Calculated properties

1. chalcopyrite CdGeP2 in I-42d, +1.5% uniaxial strain along [100], other dimensions held: r2SCAN total energy per atom referenced to zero strain 1.646 meV per atom, longitudinal stress in uniaxial tension (+) or compression (−) 1.659 GPa
2. HfWO5 in Pm: PBEsol theoretical electronic band gap 1.50 eV
3. LaMnO₃ in R3̄c: PBE volume 12.2 Å3/atom; vs expt.: volume = 11.80 Å³/atom (diffraction)
4. Ag₂PtV₃O₈ in Cmc2₁: PBE+U volume 12.0 Å3/atom
5. Cs₂CdSeSO₆ in R3m, at a pressure of 3 GPa: HSE06@PBE theoretical electronic band gap 4.95 eV
6. BaHg in Pm3̄m: PBEsol volume 34.0 Å3/atom
7. FeCoPtNi₅ in P4/mmm: EAM (force field) elastic stiffness c44 113.2 GPa
8. BaSrZrTiO₆ in F4̄3m, at a pressure of 5 GPa: SevenNet-0 (machine-learned potential) volume 13.4 Å3/atom